DFT results

HgCaSe2 in R-3m, rhombohedral by PET-OMat-S+D3(BJ) (machine-learned potential) → lowest optical phonon frequency at Γ (imaginary shown as negative) 63.72 cm^-1
ordered GaP0.25Sb0.75 in Cm, monoclinic, -0.8% biaxial strain in the (001) plane by LDA → D(E) averaged from about 0.2 eV below to about 0.2 eV above EF 0.036 states/eV per atom
AlSrSiP3 in P2_1, monoclinic by r2SCANh → theoretical Eg 2.45 eV
Al2LaScSi2 in P-3m1, trigonal by PET-OMAD-S (machine-learned potential) → volume 19.8 Å^3/atom
SnIn2MgAs4 in I-42m, tetragonal, at 1 GPa by HSE06 → volumetric strain -1.715 %
CuSr2S3 in Immm, orthorhombic, on the lattice of Ba2CuS3 by HSE06 (remark: without LO-TO splitting) → highest phonon wavenumber at q = 0 (without LO–TO splitting) 265 cm^-1
Ag2Zn2AlGaTe6 in P1 by HSE06 → highest phonon frequency at q = 0 for the cell used in the calculation 328.9 cm^-1, formation energy referenced to the Cm phases of AgZnGaTe3 and AgZnAlTe3 0.180 meV atom⁻¹
ordered Sc0.75In0.25N in Pmmn, orthorhombic by HSE06 → theoretical Eg 1.62 eV
BaSi2 in P6/mmm, +1% uniaxial strain along [11-20] by HSE06 → volume 24.8 Å^3/atom; vs experimental value: unstrained BaSi2 (P6/mmm): volume 26.87 Å³/atom (diffraction)
Co5Ti in Cmmm, orthorhombic by PBEsol+SOC → magnetization M 0.93 μB per atom
β-cuprous mercuric iodide in I-42m, tetragonal, -1.5% uniaxial strain along [001] by PBEsol (remark: without LO-TO splitting) → highest phonon wavenumber at q = 0 (without LO–TO splitting) 148 cm^-1
rock salt zirconium(IV) carbide in Fm-3m, cubic, +1% uniaxial strain along [111] by r2SCAN → volume 13.1 Å^3/atom; vs experimental value: unstrained ZrC (Fm-3m): volume 12.98 Å³/atom (298 K, diffraction)
Mn2AlPb in I4mm by AM05 → D(E) averaged from about 0.2 eV below to about 0.2 eV above EF 0.820 states/eV per atom, avg. Fermi velocity vF 1.742 10⁵ m/s
Ba2NiZn in R3m by PBEsol → K0 18 GPa
rhombohedral potassium metaniobate in R3m, rhombohedral, +4.5% uniaxial strain along [11-20] by PBEsol → volume 13.2 Å^3/atom; vs experimental value: unstrained KNbO3 (P4mm): volume 12.98 Å³/atom (diffraction)
ordered Sc0.2In0.6Al0.2N in R3m, rhombohedral by BLYP (remark: doubtful: it includes the strain energy of another functional's geometry) → formation energy from the elements -0.61 eV atom⁻¹
NbTaGe in Fmmm, orthorhombic by PBEsol → volume 16.6 Å^3/atom
TaNb2Si2C5 in P3m1 by PBEsol (remark: without LO-TO splitting) → highest phonon wavenumber at q = 0 (without LO–TO splitting) 792 cm^-1
PbInS3 in P-31m, trigonal by BEEF-vdW → formation energy from the elements -0.31 eV atom⁻¹
Al5GaSbAs5 in P3m1, trigonal, -4.5% biaxial strain in the (0001) plane, other dimensions held by TPSSh → theoretical Eg 0.66 eV
fcc iridium by MS2 → D(E) averaged from about 0.2 eV below to about 0.2 eV above EF 0.900 states/eV per atom, avg. Fermi velocity vF 7.957 10⁵ m/s
AuCuAg2Cs4Te4 in Imm2, orthorhombic by r2SCAN → harmonic average of the effective mass of holes over crystal directions 0.091 m_e, Hill shear modulus 15.45 GPa, Young's modulus (Voigt–Reuss–Hill average) 39.05 GPa, highest phonon frequency at q = 0 for the cell used in the calculation 160.2 cm^-1, formation energy referenced to the P-6m2 phases of Cs2AgAuTe2 and Cs2AgCuTe2 -1.709 meV atom⁻¹, νH 0.264
PbCaAg2Br6 in R3, rhombohedral by PBEsol → lowest optical phonon frequency at Γ (imaginary shown as negative) 31.25 cm^-1, relative permittivity εr (electronic contribution, averaged over directions) 4.824, static refractive index n(0) averaged over directions 2.196
ordered In0.2Al0.8P in Cm, monoclinic by PBEsol → static dielectric constant ε0 11.1
P2Se in P2_1/m, monoclinic by r2SCAN+D3(BJ) → theoretical Eg 0.30 eV
ordered Ga0.625Al0.375Sb0.5As0.5 in Amm2, orthorhombic by r2SCAN → longest center-to-vertex distance in the Sb coordination polyhedron 2.636 Å
ordered CuBS1.5Se0.5 in C2, monoclinic, +2% biaxial strain in the (001) plane by PBEsol → volume 14.7 Å^3/atom
La2Pt4ZnAg3 in C222, +2% biaxial strain in the (100) plane by SevenNet-l3i5 (machine-learned potential) → E_strain 7.702 meV atom⁻¹, half-trace of the in-plane stress tensor (compression negative) 2.926 GPa
TlMgCsF4 in I4mm, tetragonal by PBEsol (remark: without LO-TO splitting) → highest phonon wavenumber at q = 0 (without LO–TO splitting) 455 cm^-1
YGaAl2N4 in Pmm2 by MACE-MPA-0+D3(BJ) (machine-learned potential) (remark: without LO-TO splitting) → highest phonon wavenumber at q = 0 (without LO–TO splitting) 688 cm^-1
CsO4Br in F-43m, cubic, on the lattice of CsO4Cl by r2SCAN → lowest optical phonon frequency at Γ (imaginary shown as negative) 35.81 cm^-1
2H-carborundum by r2SCAN0 → theoretical Eg^dir 6.125 eV; vs experimental value: SiC (3C, F-43m): smallest direct gap 6.0 eV (298 K)